DFT results

| formula | symmetry | method | valence of the f ion in the Hubbard-I limit | Hubbard-I excitation energy for fⁿ → fⁿ⁺¹ + valence-band hole [eV] |
|---|---|---|---|---|
| Eu2 Mo1 O6 | C2/c | the Hubbard-I limit (on PBEsol, with multiplets scaled to measurement) | 3 | 3.3 |
| Nd2 O3 | P-3m1 | the Hubbard-I limit (on PBEsol, with multiplets scaled to measurement) | 3 | 5.5 |
| La3SmNi4 | P3m1 | the Hubbard-I limit (on PBEsol, with multiplets scaled to measurement) | 3 | 0.8 |
| Gd1 S3 Si1 | P2<sub>1</sub>/c | the Hubbard-I limit (on PBEsol, with multiplets scaled to measurement) | 3 | 5.5 |